DFT results

Experimentally, YSi2 (P6/mmm) has a volume of 17.71 Å³/atom (diffraction). DFT-LDA predicts that YSi2 (P6/mmm) has a volume per atom of 18.2 A^3/atom.
DFT (PBEsol) gives tetragonal Mg₂HfZr₇Zn₂ (I4mm, #107) (remark: without LO-TO splitting) a highest phonon wavenumber at q = 0 (without LO–TO splitting) of 229 1/cm.
HISS predicts that tetragonal ZrNbAs (I4/mmm, #139) ((001) biaxial strain, ε = +0.8%) has a theoretical band-gap energy of 0.00 eV.
As measured, unstrained Ti (P63/mmc) has a band gap of 0 eV (a metal, no gap). SG4 gives omega-phase titanium (-1.2% strain applied along the [1-100] axis) a theoretical band-gap energy of 0.00 eV.
HSE06 hybrid DFT predicts that Y2SiS (R-3m) has a C13 of 48.27 GPa, a C33 of 130.4 GPa, a C44 of 64.62 GPa, a Poisson's ratio (Voigt–Reuss–Hill average) of 0.238, a polycrystalline longitudinal sound velocity of 5.633 km/s and a shear sound speed (polycrystalline) of 3.303 km/s.
MACE-MPA-0+D3(BJ) (machine-learned potential) gives hexagonal InGaSSe (P6₃mc, #186) ([1-100]–[0001] shear strain: +0.75%) (remark: without LO-TO splitting) a highest phonon wavenumber at q = 0 (without LO–TO splitting) of 286 1/cm.
DFT (PBEsol) gives hexagonal YZn₃Sb₃ (P6₃/mmc, #194) (remark: without LO-TO splitting) a highest phonon wavenumber at q = 0 (without LO–TO splitting) of 232 1/cm.
PBE0 predicts that YLuVAsO8 (I-4m2) (remark: doubtful: it includes the strain energy of another functional's geometry) has a mixing energy relative to Y₂VAsO₈ and Lu₂VAsO₈ in the I-4m2 structure of 5.086 meV atom⁻¹.
TASK gives orthorhombic Rb₂TeS₂ (Cmc2₁, #36) a harmonic mean of the directional hole effective masses of 2.062 m₀.
MS-B86bl gives tetragonal Sr₃AsIBr₂ (P4/mmm, #123) a theoretical smallest direct gap of 1.756 eV.
r2SCAN meta-GGA gives LuSc2AlO6 (R3) a relative permittivity ε_r (electronic contribution, averaged over directions) of 4.062, a long-wavelength index of refraction (isotropic average) of 2.015 and a n_e − n_o of -0.065.
M05 gives orthorhombic Mg₂GaPN₄ (Pmn2₁, #31) ((001) biaxial strain, ε = +1.6%) a theoretical smallest direct gap of 5.027 eV.
r2SCAN+D3(BJ) predicts that 1T-tantalum(IV) selenide (+2% strain applied along the [1-100] axis) has a mean lateral strain ε_lat of -0.396 %.
HSE03 gives trigonal NiCo₂Ge₂ (P3m1, #156) a volume per atom of 12.5 A^3/atom.
r2SCAN+D3(BJ)-ATM gives monoclinic CsK₂Rb₂F₅ (C2/m, #12) (-3% strain along [001], no Poisson relaxation) a strain energy per atom of 2.700 meV atom⁻¹ and a stress along the uniaxial loading direction (positive for tension) of -1.352 GPa.
HSE06 hybrid DFT gives InGa2Al2As5 (Cm) a theoretical smallest direct gap of 1.557 eV.
optB86b-vdW predicts that cubic LiPd₂Sn (Fm-3m, #225) (remark: without LO-TO splitting) has a highest phonon wavenumber at q = 0 (without LO–TO splitting) of 350 1/cm.
AM05 predicts that rhombohedral La₂FeZnO₆ (R-3, #148) (external pressure of 5 GPa) has a DOS within ~0.2 eV of E_F of 0.576 states/eV per atom, a spin polarization around the Fermi energy of -99.98 % and a maximum local spin moment of 1.691 μB.
PET-OMAD-S+D3(BJ) (machine-learned potential) gives tetragonal CdSiN₂ (I-42d, #122) (external pressure of 8 GPa) (remark: without LO-TO splitting) a highest phonon wavenumber at q = 0 (without LO–TO splitting) of 943 1/cm.
DFT (PBEsol) predicts that HfV3B8 (P6/mmm) has a volume per atom of 8.2 A^3/atom.
HSE06 hybrid DFT predicts that hexagonal LiLuAg (P-62m, #189) has a DOS within ~0.4 eV of E_F of 0.600 states/eV per atom and a maximum zone-centre phonon frequency ω_max of the modelled cell of 360.3 1/cm.
GFN1-xTB (tight binding) gives monoclinic GaAl₃P₃Sb (Cm, #8) (external pressure of 1 GPa) a min. optical phonon freq. at Γ (imag. as negative) of 29.43 1/cm.
DFT (PBEsol) gives orthorhombic MgHg₂O₃ (Immm, #71) a min. optical phonon freq. at Γ (imag. as negative) of 64.57 1/cm.
DFT (PBEsol) predicts that rhombohedral In₃Al₂AsSb₄ (R3m, #160) ((10-10) biaxial strain, ε = +2%) has a unit-cell edge length a of 4.421 angstrom, a c-axis length of 55.46 angstrom, a density of 5.011 g/cm³, a mean nearest-neighbour distance of 2.692 angstrom, a shortest Al nearest-neighbour distance of 2.484 angstrom and a largest Al–ligand distance in the first coordination shell of 2.729 angstrom.
DFT (PBEsol) gives orthorhombic YSc₂In₂N₅ (Imm2, #44) a min. optical phonon freq. at Γ (imag. as negative) of 100.7 1/cm.
MACE-MPA-0 (machine-learned potential) gives hexagonal Zr₄B₂TeSe (P-6m2, #187) an incompressibility of 142 GPa.
r2SCAN meta-GGA gives orthorhombic Zr₂TaSi₆ (C222, #21) a DOS within ~0.2 eV of E_F of 0.262 states/eV per atom.
MACE-MPA-0 (machine-learned potential) predicts that Mg2CdNd (Fm-3m) has a mixing energy relative to Mg₃Nd and Cd₃Nd in the Fm-3m structure of 8.010 meV atom⁻¹, a Poisson's ratio (Voigt–Reuss–Hill average) of 0.224, a polycrystalline longitudinal sound velocity of 3.866 km/s, a shear sound speed (polycrystalline) of 2.305 km/s and a Debye characteristic temperature from elastic data of 263.8 K.
HSE06 hybrid DFT predicts that tetragonal V₂Ru₃Cu (P4/mmm, #123) has an E_f of -0.33 eV/atom.
Measurements on OsO4 (C2/c) at ambient pressure find a density of 4900 kg/m³ (298 K). HSE06+D3 predicts that tetragonal osmium tetraoxide (OsO₄) (I-42m, #121) (external pressure of 4 GPa) has a unit-cell edge length a of 4.228 angstrom, a c-axis length of 7.819 angstrom, a density of 6.041 g/cm³, a mean nearest-neighbour distance of 1.698 angstrom, a shortest O nearest-neighbour distance of 1.698 angstrom and a largest O–ligand distance in the first coordination shell of 1.698 angstrom.
r2SCAN meta-GGA predicts that orthorhombic Gd₂MnNi₂ (Immm, #71) has a DOS within ~0.2 eV of E_F of 0.816 states/eV per atom, a spin polarization around the Fermi energy of 28.63 %, a VRH shear modulus G of 19.44 GPa, a Young's modulus E in the Hill approximation of 53.94 GPa, a maximum local spin moment of 7.404 μB and a Poisson's ratio (Voigt–Reuss–Hill average) of 0.387.
PET-MAD-S 1.6 (machine-learned potential) predicts that AlB4N5 (I-4m2) (remark: without LO-TO splitting) has a highest phonon wavenumber at q = 0 (without LO–TO splitting) of 1190 1/cm.